Simulation summary

[MN15] Be2HgTe3 (Imm2): calculated band gap = 3.4 eV
[HSE] Sn3N4 (tin nitride) (Pnma): electron effective mass = 0.13 m_e
[r²SCAN] Cu3Al2Ni (Pmmm): bulk modulus = 159 GPa
[GW (G0W0@HSE06)] Nb2GeO6 (C2/c): calculated smallest direct gap = 3.522 eV
[GGA-PBEsol] InMnRh2 (P4/mmm): bulk modulus = 187 GPa
[LDA] L12 Ni3Sn (Pm-3m): mean Fermi velocity = 1.448 10⁵ m/s
[LDA] NbV5 (Cmmm), -1.5% biaxial strain in the (001) plane: calculated band gap = 0.0 eV
[LDA] Tl2VI5Br (I4mm), on the lattice of Cs2VI5Br: largest spin moment on one atom = 1.236 μB
[G0W0+BSE] Cs2GeCl3Br (I4mm): refractive index at 589 nm with excitons = 2.041
[N12-SX] C40H60N2O6 (P-1), at 2 GPa: calculated band gap = 1.7 eV [observed: C40H60N2O6 (P-1): optical gap 1.91 eV (film, optical absorption)]
[GGA-PBEsol] Ag5Pd3Al (Imm2): volume = 16 Å³/atom
[rVV10] IAtCl2 (P-1) (remark: without LO-TO splitting): highest zone-center phonon = 256 cm-1